{"formula": "CaMg2Bi2", "sg": "P-3m1", "case": "+3% uniaxial strain along [0001], other dimensions held", "xc": "PET-MAD-S 1.6 (machine-learned potential)", "lowest optical-branch frequency at the BZ center (negative for an imaginary mode) [cm⁻¹]": 55.84}
{"formula": "Ga2AlP2As", "sg": "P3m1", "xc": "PET-OMAD-S (machine-learned potential)", "lowest optical-branch frequency at the BZ center (negative for an imaginary mode) [cm⁻¹]": 42.24}
{"formula": "rutile SnO2", "case": "-1.2% biaxial strain in the (110) plane", "xc": "DFT-PBEsol", "lowest optical-branch frequency at the BZ center (negative for an imaginary mode) [cm⁻¹]": 84.93}
{"formula": "MgSiN2", "sg": "P3m1", "xc": "PET-OMat-S (machine-learned potential)", "lowest optical-branch frequency at the BZ center (negative for an imaginary mode) [cm⁻¹]": 204.7}
{"formula": "SnHfS4", "sg": "P-3m1", "xc": "r²SCAN+rVV10", "lowest optical-branch frequency at the BZ center (negative for an imaginary mode) [cm⁻¹]": 24.43}
{"formula": "ordered PbTe0.75Se0.25", "sg": "Pm-3m", "case": "on the lattice of Ba4Te3Se", "xc": "MACE-MPA-0 (machine-learned potential)", "lowest optical-branch frequency at the BZ center (negative for an imaginary mode) [cm⁻¹]": -95.87}
{"formula": "D03 LaMg3", "xc": "DFT (r2SCAN)", "lowest optical-branch frequency at the BZ center (negative for an imaginary mode) [cm⁻¹]": 170.5}
{"formula": "Ga2In4P3Sb3", "sg": "P3m1", "xc": "PET-OMAD-S (machine-learned potential)", "lowest optical-branch frequency at the BZ center (negative for an imaginary mode) [cm⁻¹]": 25.65}
{"formula": "VWSi2 (vanadium tungsten silicide)", "sg": "Pmmm", "xc": "DFT-PBE", "lowest optical-branch frequency at the BZ center (negative for an imaginary mode) [cm⁻¹]": -128.9}
{"formula": "w-BN", "xc": "DFT-PBEsol", "lowest optical-branch frequency at the BZ center (negative for an imaginary mode) [cm⁻¹]": 469.5, "average ε∞": 4.577, "n∞ (orientational average)": 2.139, "ne − no": 0.037, "expt.": "BN (hexagonal layered (hBN), P63/mmc): size of the birefringence = 0.9 (single crystal, at 250 nm, optically negative, imaging spectroscopic ellipsometry); BN (phase not stated): electronic permittivity = 4.5; BN (zinc blende, F-43m): refractive index = 2.1 (300 K, infrared)"}
{"formula": "ordered Ta0.5Nb0.5N", "sg": "P-6", "xc": "PET-OMAD-S (machine-learned potential)", "lowest optical-branch frequency at the BZ center (negative for an imaginary mode) [cm⁻¹]": 167.0}
{"formula": "HfSSe", "sg": "C2/m", "xc": "optB88-vdW", "lowest optical-branch frequency at the BZ center (negative for an imaginary mode) [cm⁻¹]": 54.64}
{"formula": "HfAu2 intermetallic", "sg": "I4/mmm", "case": "at 4 GPa", "xc": "DFT (r2SCAN)", "lowest optical-branch frequency at the BZ center (negative for an imaginary mode) [cm⁻¹]": 100.6}
{"formula": "InAl3AsBi3", "sg": "Cm", "xc": "PET-OMat-S (machine-learned potential)", "lowest optical-branch frequency at the BZ center (negative for an imaginary mode) [cm⁻¹]": 24.17}
{"formula": "GeHfO3", "sg": "Amm2", "xc": "DFT-PBE", "lowest optical-branch frequency at the BZ center (negative for an imaginary mode) [cm⁻¹]": -215.0}
{"formula": "ordered In0.5Ga0.5As0.25Sb0.75", "sg": "R3m", "xc": "PET-OMAD-S (machine-learned potential)", "lowest optical-branch frequency at the BZ center (negative for an imaginary mode) [cm⁻¹]": 28.69}
{"formula": "Ba2ZrTaO6 (barium zirconium tantalum oxide)", "sg": "P4/mmm", "xc": "DFT-PBEsol", "lowest optical-branch frequency at the BZ center (negative for an imaginary mode) [cm⁻¹]": 92.96}
{"formula": "YPS4", "sg": "I-4", "xc": "PET-OMAD-S (machine-learned potential)", "lowest optical-branch frequency at the BZ center (negative for an imaginary mode) [cm⁻¹]": 83.01}
{"formula": "Li2PdO2", "sg": "Immm", "xc": "DFT (r2SCAN)", "lowest optical-branch frequency at the BZ center (negative for an imaginary mode) [cm⁻¹]": 235.5}
{"formula": "Sn3SiO8", "sg": "Immm", "xc": "rigid-ion Morse (force field)", "lowest optical-branch frequency at the BZ center (negative for an imaginary mode) [cm⁻¹]": 129.7}
{"formula": "Li2Na2OTe", "sg": "R-3m", "xc": "MACE-MPA-0 (machine-learned potential)", "lowest optical-branch frequency at the BZ center (negative for an imaginary mode) [cm⁻¹]": -242.5}
{"formula": "ReTe2 (rhenium telluride)", "case": "isolated sheet", "xc": "DFT-PBE", "lowest optical-branch frequency at the BZ center (negative for an imaginary mode) [cm⁻¹]": 120.4}
{"formula": "Zn4SbAs", "sg": "P4mm", "xc": "PET-MAD-S 1.6 (machine-learned potential)", "lowest optical-branch frequency at the BZ center (negative for an imaginary mode) [cm⁻¹]": -50.70}
{"formula": "WMo2N3", "sg": "P-6m2", "xc": "MACE-MPA-0 (machine-learned potential)", "lowest optical-branch frequency at the BZ center (negative for an imaginary mode) [cm⁻¹]": 70.54}
{"formula": "Ba3BPO3", "sg": "P63/mmc", "case": "+2% biaxial strain in the (0001) plane, other dimensions held", "xc": "DFT-PBEsol", "lowest optical-branch frequency at the BZ center (negative for an imaginary mode) [cm⁻¹]": 42.83, "average ε∞": 5.237, "n∞ (orientational average)": 2.288}
{"formula": "ZrTi2 intermetallic", "sg": "P6/mmm", "case": "+1% biaxial strain in the (0001) plane", "xc": "DFT-PBEsol", "lowest optical-branch frequency at the BZ center (negative for an imaginary mode) [cm⁻¹]": 110.8}
{"formula": "ordered Mg0.5Cd0.5Te", "sg": "P4/mmm", "case": "-1% uniaxial strain along [001]", "xc": "DFT (LDA)", "lowest optical-branch frequency at the BZ center (negative for an imaginary mode) [cm⁻¹]": 26.06}
{"formula": "In3GaSe3S", "sg": "P3m1", "xc": "PET-OMat-S+D3(BJ) (machine-learned potential)", "lowest optical-branch frequency at the BZ center (negative for an imaginary mode) [cm⁻¹]": 18.56}
{"formula": "Ba2SmPaO6 (barium samarium protactinium oxide)", "sg": "Fm-3m", "xc": "MACE-MPA-0 (machine-learned potential)", "lowest optical-branch frequency at the BZ center (negative for an imaginary mode) [cm⁻¹]": -152.4}
{"formula": "RuCoNi2Si8 (ruthenium cobalt nickel silicide)", "sg": "Cm", "xc": "PET-OMat-S (machine-learned potential)", "lowest optical-branch frequency at the BZ center (negative for an imaginary mode) [cm⁻¹]": 89.51}
{"formula": "TiSSe", "case": "isolated sheet, +1% biaxial strain in its plane", "xc": "PET-OMat-S (machine-learned potential)", "lowest optical-branch frequency at the BZ center (negative for an imaginary mode) [cm⁻¹]": 61.69}
{"formula": "SnSe2 (tin selenide)", "case": "isolated sheet", "xc": "DFT-PBE", "lowest optical-branch frequency at the BZ center (negative for an imaginary mode) [cm⁻¹]": 105.8}